Simulation summary

| Crystal | Space group | Case | Theory | Remark | Result | lab value |
|---|---|---|---|---|---|---|
| ZrMoO2 | P-6 | - | GGA-PBE | - | V/N 12.1 Å^3/atom | - |
| yttrium niobium oxide YNbO4 | P-4m2, tetragonal | 6 GPa | GW (G0W0 from PBE) | - | calculated smallest direct gap 3.285 eV | YNbO4 (C2/c) at ambient pressure: band gap 4.1 eV (powder, absorption edge and luminescence excitation) |
| Ru4GeSi3 | R3, rhombohedral | +3.6% equibiaxial strain in (11-20), other strain components zero | PET-MAD-S 1.6+D3(BJ) (machine-learned potential) | - | wavenumber of the lowest-lying optical phonon at the Brillouin zone centre (negative if imaginary) 119.0 cm-1 | - |
| rocksalt AgCl | - | - | GGA-PBE | - | length of lattice vector a 5.617 Å; mass per unit volume 5.372 g cm⁻³; mean nearest-neighbour distance 2.808 Å; minimum distance from Cl to its nearest neighbors 2.808 Å; longest center-to-vertex distance in the Cl coordination polyhedron 2.808 Å | a = 5.54 Å (sodium chloride structure, 298 K), density 5.55 g/cm³ (halite type, X-ray density) |
| Sn5OSe4 | I4/mmm, tetragonal | - | SevenNet-l3i5 (machine-learned potential) | without LO-TO splitting | highest Γ-point phonon frequency 304 cm-1 | - |
| GeV3C3Sn | Pmm2 | at 2 GPa | GGA-PBEsol | - | calculated energy gap 0.00 eV | - |
| ruthenium cobalt iridium silicide Ru2CoIrSi8 | R3m, rhombohedral | 12 GPa | GGA-PBEsol | - | density of states within about 0.4 eV of the Fermi energy 0.372 states/eV per atom | - |
| NbZrHfVO8 | I-4, tetragonal | 4.5 GPa | HSEsol | - | net spin moment 0.17 μB per atom | - |
| Zn7SSe6 | Imm2, orthorhombic | -1.2% [100] uniaxial strain | PET-OMAD-S (machine-learned potential) | - | E_strain 0.798 meV/atom; stress along the uniaxial loading direction (positive for tension) -0.974 GPa | - |
| Mg-Cu-Ag compound Mg2Cu3Ag | R-3m, rhombohedral | - | GGA-PBE | - | V/N 16.1 Å^3/atom | - |
| TaAs | P63mc | - | GGA-PBE | - | mass per unit volume 10.38 g cm⁻³; mean nearest-neighbour distance 2.543 Å; length of lattice vector a 3.332 Å; lattice parameter c 8.513 Å; shortest interatomic distance involving Ta 2.543 Å | - |
| PbSiGe2 | P3m1, trigonal | - | GGA-PBEsol | - | density of states within about 0.2 eV of the Fermi energy 0.135 states/eV per atom | - |
| ZrOS | I-4m2, tetragonal | - | GGA-PBEsol | doubtful: the gap is so narrow that the bands may be inverted | directionally averaged hole effective mass (harmonic mean) 0.785 m_e | - |
| Mo4S6TeSe | - | two-dimensional structure, under an in-plane biaxial strain of +3% | GGA-PBE | doubtful | ionization potential 5.83 eV | - |
| Mn5Co4Pt | P4/mmm | - | PET-OMat-S (machine-learned potential) | - | second-order elastic constant C44 108.3 GPa; Voigt-Reuss-Hill Poisson ratio ν_VRH 0.320; speed of sound (longitudinal, polycrystalline) 5.677 km s⁻¹; vt (polycrystal) 2.923 km s⁻¹; Debye temperature from elastic constants 421.7 K | - |
| palladium rhenium sulfide PdReS4 | Imma, orthorhombic | - | GGA-PBEsol | - | density of states within about 0.4 eV of the Fermi energy 0.588 states/eV per atom | - |